At the MACE-MPA-0 (machine-learned potential) level, Pb$_2$Si$_3$C$_3$Sn$_2$ (R3m, rhombohedral) shows a formation energy from the elements of 0.32 eV/atom.
According to LDA, ordered CdS$_{0.625}$Se$_{0.375}$ (Pm, monoclinic) has a length of lattice vector a of 6.766 angstrom, a lattice parameter b of 4.149 angstrom, a unit cell dimension c of 14.38 angstrom, a calculated density of 5.333 g cm⁻³, an average nearest-neighbour interatomic distance of 2.519 angstrom and an interaxial angle β in the conventional cell of 90.01 °.
According to PBEsol, Co$_6$Pd (P$\bar{3}$m1, trigonal) (biaxially strained by +0.75% in the (0001) plane) (remark: doubtful) has a net magnetic moment μ of 1.43 Bohr magnetons per atom.
At the HSE06 level, a sheet of ScSbSeTe2 (+1.2% biaxial strain in its plane) shows a computed minimum direct energy gap of 1.393 eV.
According to PBE, a 2D form of SnSSe (ε$_{biax}$ = +2% in plane) has an ionization energy of 6.16 eV.
At the PBEsol level, Li$_2$MgPb (P6$_3$/mmc, hexagonal) (biaxially strained by +2.4% in the (10$\bar{1}$0) plane) shows an average volume per atom of 23.0 Å³/atom. In experiments on unstrained Li2MgPb (Fm-3m), the volume is 19.49 Å³/atom (diffraction).
At the PBE+D3(BJ) level, SnS$_2$ (I4/m, tetragonal) shows a formation energy from the elements of -0.41 eV/atom. In the lab, SnS2 (P-3m1) shows a formation enthalpy of -167 kJ/mol (298 K).
At the PBEsol level, RbGaO$_2$ (Fd$\bar{3}$m, cubic) (+2% biaxial strain in (001), no Poisson relaxation) (remark: doubtful) shows a hole effective mass (harmonic mean over directions) of 2.055 m₀ and a ⟨σ$_∥$⟩ (tension positive) of 3.283 GPa.
At the PET-OMat-S (machine-learned potential) level, HgGa$_2$S$_4$ (I$\bar{4}$, tetragonal) (using the HgGa$_2$Se$_4$ cell parameters) shows a bulk modulus of 22 GPa. Experiment gives HgGa2S4 (defect chalcopyrite, I-4) a bulk modulus of 48.1 GPa (powder, high-pressure experiment).
At the r2SCAN level, BaSr$_2$Sn$_3$O$_6$ (C2, monoclinic) (biaxially strained by -1.2% in the (001) plane) shows an average volume per atom of 17.4 Å³/atom.
According to PET-OMat-S (machine-learned potential), Hf$_4$ZrTa$_5$Si$_6$ (P3, trigonal) has a lowest q = 0 optical phonon frequency ν$_{opt}$ (minus sign if imaginary) of 65.79 cm-1.
At the rev-vdW-DF2 level, BaPbO2 (Pma2) (+3% uniaxial strain along [100], other dimensions held) shows a uniaxial tensile stress (negative in compression) of 2.952 GPa.